Benchmark for C6H4Ag2N4 (P21/c)

Volume. In the lab it is 11.56 Å³/atom (298 K, diffraction). Calculations give 10.83 Å³/atom with r2SCAN+rVV10.